DFT results

1. ZrNi₄Sn (#216): r2SCAN meta-GGA (remark: the magnetic order is undecided) largest atomic moment 0.21 μB, magnetisation 0.09 T, size of the spin polarisation at Fermi level 24 %, lead of parallel spins over the best other order 3 meV per magnetic atom
2. anticotunnite sodium sulphide: HSE06 hybrid DFT volume 21.2 Å³ per atom [measured: Na2S (Fm-3m): volume = 23.39 Å³/atom (diffraction)]
3. Fe6Pd6Pt (R-3): GGA-PBE volume 14.1 Å³ per atom
4. Cs₂RbInO₃ (#12): r2SCAN+rVV10 density 5.19 g/cm³, energy above competing phases 2 meV/atom, cohesive energy 3.53 eV/atom
5. BeCO3 (Ama2), gap: HSE06, wavelength: 589, thickness: 500: r2SCAN with independent particles and HSE06's gap, where absorption reaches 1 per μm (remark: by direct transitions alone, 0.24 eV above the indirect gap) photon energy at which absorption reaches 1 per μm 8.06 eV
6. Li10Hg2O7 (Fmm2): r2SCAN meta-GGA net magnetic moment 0.00 μB per atom
7. LiNi₄ZnGe₂ (#166): r2SCAN meta-GGA bulk modulus 156 GPa
8. KPdTaSe₃ (#63): optB86b-vdW density 6.90 g/cm³, energy above competing phases 82 meV/atom, states at Fermi level 0.24 per eV per atom